r²SCAN+rVV10 predicts that rhombohedral MnCrF$_{6}$ (R$\bar{3}$) has a net moment of 0.88 μB/atom.

TM predicts that trigonal Co$_{3}$Pt$_{4}$Cu$_{5}$ (P3m1) has a net moment of 0.48 μB/atom.

LAK gives Heusler Co$_{2}$MnGa (Fm$\bar{3}$m) a net moment of 1.32 μB/atom. In the lab, it shows a saturation moment per atom of 1.012 μB (L21 full Heusler (Cu2MnAl type), magnetometry).

DFT-PBEsol predicts that B2 neptunium monotelluride has a net moment of 2.37 μB/atom.

BLYP gives tetragonal vanadium dioxide (VO$_{2}$) (I4$_{1}$/a) (keeping the NbO$_{2}$ lattice) a net moment of 0.33 μB/atom.

DFT-r2SCAN predicts that tetragonal CoPd$_{2}$Zn (P4mm) (biaxially strained by -0.75% in the (001) plane) has a net moment of 0.49 μB/atom.

rev-vdW-DF2 predicts that PrBr3 (Cmcm) has a net moment of 0.50 μB/atom.

AM05 predicts that cubic Co$_{2}$FeAl (Fm$\bar{3}$m) has a net moment of 1.23 μB/atom. When it is measured, the saturation moment per atom is 1.32 μB (low temperature compared to Tc, SQUID magnetometry).